Computed values

Q: What does LDA give for beryllium telluride (space group P4<sub>2</sub>/mnm) (at p = 2 GPa)?
A: The volume is 21.8 Å³/atom.

Task: estimate the PET-MAD-S 1.6 (machine-learned potential) result for MgCd3S3Se (space group P3m1).
Answer: volume 25.5 Å³/atom

Task: estimate the LDA result for LaAgAu<sub>2</sub> (space group I4/mmm).
Answer: formation energy -0.55 eV/atom

Q: What does PBEsol give for Pd<sub>2</sub>Ga<sub>3</sub> (space group P-3m1) (lattice fixed to that of Pd<sub>2</sub>Al<sub>3</sub>)?
A: The density of states within about 0.2 eV of the Fermi level is 0.282 states/eV per atom.

Q: What does MACE-MPA-0 (machine-learned potential) give for LaTaN<sub>2</sub>O (space group Ima2)?
A: The volume is 13.4 Å³/atom.

Task: estimate the r2SCAN+D3(BJ)-ATM result for Sr<sub>2</sub>BiTaO<sub>6</sub> (space group R-3).
Answer: formation energy -2.79 eV/atom

Task: estimate the rev-vdW-DF2 result for LaAl2Ge2 (space group P-3m1).
Answer: lowest optical phonon at the zone centre (negative if imaginary) 93.39 cm⁻¹

Q: What does PBEsol on HSE06 bands + spin-orbit coupling give for wurtzite gallium nitride (space group P6<sub>3</sub>mc) (biaxially strained by -2% in the (10-10) plane)?
A: The electron mobility at 300 K (mean over directions) is 1540 cm²/(V s), the electron mobility at 300 K (in the strained plane, on average) is 1454 cm²/(V s), the electron mobility at 300 K (normal to the strained plane) is 1713 cm²/(V s), the hole mobility at 300 K (mean over directions) is 97.57 cm²/(V s), the hole mobility at 300 K (in the strained plane, on average) is 120.2 cm²/(V s) and the hole mobility at 300 K (normal to the strained plane) is 52.37 cm²/(V s).
In experiments on unstrained GaN (wurtzite, P63mc), the electron mobility is 1250 cm²/(V s) and the hole mobility is 30 cm²/(V s) (300 K).

Q: What does BEEF-vdW give for TiW<sub>3</sub>CN<sub>3</sub> (space group P-6m2)?
A: The volume is 10.2 Å³/atom.

Q: What does HSE12s give for ScCuIn (space group F-43m)?
A: The lowest optical phonon at the zone centre (negative if imaginary) is 155.5 cm⁻¹.

Q: What does r2SCAN+D4 give for CsLiSO4 (space group F-43m)?
A: The volume is 16.8 Å³/atom.
In the lab, CsLiSO4 (Pnma) shows a volume of 16.19 Å³/atom (diffraction).

Task: estimate the BLYP result for Au<sub>6</sub>BSn<sub>2</sub> (space group Fm-3m).
Answer: formation energy 0.13 eV/atom

Q: What does PBEsol give for MgCd2HgTe4 (space group P3m1)?
A: The mean electron effective mass is 0.04 m_e.

Q: What does TM give for RbCsAgAu<sub>3</sub>P<sub>2</sub> (space group Cm)?
A: The hole mass (harmonic mean over directions) is 0.320 m_e and the energy of mixing from RbCsAu4P2 and RbCsAg4P2 in the I-4m2 structure is -4.318 meV/atom.

Task: estimate the BLYP result for Zr3TaC4 (space group Cmmm).
Answer: formation energy -0.95 eV/atom

Q: What does PBEsol give for ZrNiAgAl (space group P-3m1)?
A: The volume is 16.2 Å³/atom.

Task: estimate the HSEsol result for silver tetrachlorogallate (space group I-4).
Answer: calculated band gap 4.84 eV

Q: What does HSE06 give for LaMo2Si2C (space group P4/mmm) (+2.4% uniaxial strain along [110])?
A: The density of states within about 0.2 eV of the Fermi level is 0.322 states/eV per atom, the energy relative to the unstrained cell is 7.127 meV/atom and the uniaxial stress, positive in tension is 5.501 GPa.

Task: estimate the r2SCAN result for Cu<sub>2</sub>InAlS<sub>4</sub> (space group I-42m) (-3% [001] uniaxial strain).
Answer: energy relative to the unstrained cell 3.050 meV/atom and uniaxial stress, positive in tension -1.608 GPa

Task: estimate the PBEsol result for SrCaBi<sub>2</sub>O<sub>6</sub> (space group R3).
Answer: volume 15.1 Å³/atom

Task: estimate the HSE12s result for Rh<sub>2</sub>Co<sub>3</sub>Ni (space group C2/m) (-1% [001] uniaxial strain).
Answer: density of states within about 0.2 eV of the Fermi level 0.271 states/eV per atom, spin polarisation near the Fermi level -1.41 %, largest spin moment on one atom 2.556 μB, energy relative to the unstrained cell -0.607 meV/atom and uniaxial stress, positive in tension 0.644 GPa

Task: estimate the PBEsol result for Mg<sub>2</sub>NiAg (space group Fm-3m).
Answer: calculated band gap 0.00 eV

Q: What does r2SCAN give for Sr<sub>4</sub>AsP<sub>11</sub> (space group P1)?
A: The volume is 23.9 Å³/atom.

Task: estimate the LDA+SOC result for CdIr<sub>2</sub>Ge<sub>2</sub> (space group I4/mmm).
Answer: density of states within about 0.2 eV of the Fermi level 0.288 states/eV per atom

Task: estimate the Stillinger-Weber (force field) result for Zn<sub>3</sub>SSe<sub>2</sub> (space group I-4m2).
Answer: lowest optical phonon at the zone centre (negative if imaginary) 94.75 cm⁻¹

Q: What does r2SCAN+SOC give for Y<sub>4</sub>HfZrN<sub>6</sub> (space group C2/m)?
A: The formation energy is -1.97 eV/atom.

Q: What does vdW-DF3-opt2 give for TiWCoCu (space group Pmmm)?
A: The calculated band gap is 0.00 eV.

Task: estimate the PBEsol result for Cu<sub>5</sub>Au (space group C2/m) (lattice fixed to that of Cu<sub>5</sub>In).
Answer: density of states within about 0.2 eV of the Fermi level 0.302 states/eV per atom

Task: estimate the PBEsol result for CaHfN<sub>2</sub> (space group I4<sub>1</sub>/amd).
Answer: shear modulus (Hill average) 88.90 GPa, Young's modulus (Hill average) 229.2 GPa, elastic constant C11 386.3 GPa, elastic constant C12 89.96 GPa, elastic constant C13 84.12 GPa and elastic constant C33 342.8 GPa

Q: What does HSE06 give for Pt3Cd (space group P4/mmm)?
A: The lowest optical phonon at the zone centre (negative if imaginary) is 70.81 cm⁻¹.

Task: estimate the PET-MAD-S 1.6 (machine-learned potential) result for B<sub>3</sub>N<sub>2</sub>As (space group C222).
Answer: lowest optical phonon at the zone centre (negative if imaginary) 251.4 cm⁻¹, mean lattice thermal conductivity at 300 K 18.61 W/(m K) and mean lattice thermal conductivity at 300 K with a single isotope of each element 18.71 W/(m K)

Q: What does rMS-RPBEl give for Mo2Ru (space group I4/mmm)?
A: The calculated band gap is 0.00 eV.